In experiments on RhPb (P6/mmm), the formation enthalpy is -33 kJ/mol (high-temperature direct synthesis calorimetry). We ran r²SCAN0 on CoSn-type RhPb and found that its formation energy from the elements is -0.38 eV atom⁻¹.

When EuSe (Fm-3m) is measured, the saturation moment per atom is 3.5 μB (rock salt, 0 K, saturation magnetisation). When rock-salt EuSe is calculated with rev-vdW-DF2, the magnetic moment is 3.48 Bohr magnetons per atom.

When MnWO4 [P2/c] is calculated with optB86b-vdW, the shear modulus (isotropic average) is 58.5 GPa, the isotropic Young's modulus is 153 GPa, the isotropic Poisson's ratio is 0.306, the elastic tensor component C11 is 189 GPa, the elastic tensor component C12 is 87.7 GPa and the elastic tensor component C13 is 102 GPa.

Experimentally, Si (Fd-3m) has a smallest direct gap of 3.4 eV (300 K). We ran hybrid DFT (HSE06) on Si (on the r2SCAN structure) and found that its calculated min. direct gap is 3.31 eV.